Compound & Space group & Case & Method & Result & measured \\
\hline
V3GeO8 & Immm & - & PET-OMat-S (machine-learned potential) & volume 10.2 Å³/atom & - \\
ZrPt2S2Se4 & Cm & - & rev-vdW-DF2 & volume 21.7 Å³/atom & - \\
cabriite (Pd$_{2}$CuSn) & - & - & WC & density of states within about 0.4 eV of the Fermi level 0.469 states/eV per atom & - \\
CsPb2F5 & I4/mmm & - & r2SCAN+rVV10 & elastic constant C13 11.32 GPa; elastic constant C33 46.49 GPa; elastic constant C44 6.41 GPa; Poisson's ratio (Hill average) 0.329 & - \\
Hf$_{2}$RhHg$_{3}$ intermetallic & No. 99 & - & LDA & density of states within about 0.2 eV of the Fermi level 0.581 states/eV per atom & - \\
Cu8Al & C2/m & - & PBEsol & mean distance from the Cu site to its 12 nearest neighbours 2.551 Å & - \\
Cd2SnGeP2Sb2 & C2 & on the lattice of Cd2SnGeP2As2 & LMBJ & theoretical band gap 0.76 eV & - \\
cesium hexafluororhenate(IV) & No. 164 & (0001) in-plane biaxial strain of +1.5% & r2SCAN & lattice constant a 6.391 Å; lattice constant c 4.865 Å; density 5.462 g/cm³; mean distance to the nearest neighbour 2.230 Å; shortest distance from F to its first shell of neighbours 1.977 Å; longest distance from F to its first shell of neighbours 1.977 Å & unstrained Cs2ReF6 (P-3m1): a = 6.268 Å (single crystal, 100 K, single-crystal X-ray diffraction) \\